Ta2CSe2 (space group #12) by r2SCAN+D3(BJ) -> volume 17.3 Å³ per atom
HfZrIr3W (space group R3m) by r²SCAN -> volume 17.0 Å³ per atom
Ca3Ag2F8 (space group #10) by HSE -> volume 18.7 Å³ per atom
FrTl2Cl3 (space group #139) by PET-MAD-S 1.6 (machine-learned potential) -> volume 37.5 Å³ per atom
Rb2TeBr4I2 (space group #87) by r²SCAN -> volume 39.1 Å³ per atom
La3ScO6 (space group #146) by GGA-PBEsol -> volume 15.4 Å³ per atom
Ba2IrAu (space group #160) by PET-OMat-S (machine-learned potential) -> volume 38.7 Å³ per atom
NaAuSe2 (space group P21/c) by GGA-PBEsol -> volume 23.8 Å³ per atom [lab value: volume = 23.74 Å³/atom (diffraction)]
Hf2ZrCo3 (space group #123) by r²SCAN (remark: doubtful) -> volume 16.1 Å³ per atom
Ag3ICl2Br6 (space group #12) by GGA-PBEsol -> volume 28.0 Å³ per atom
ZrPtAl (space group #189) by r²SCAN -> volume 17.7 Å³ per atom
TaNb2MoW12 (space group #69) by PET-OMat-S (machine-learned potential) -> volume 16.5 Å³ per atom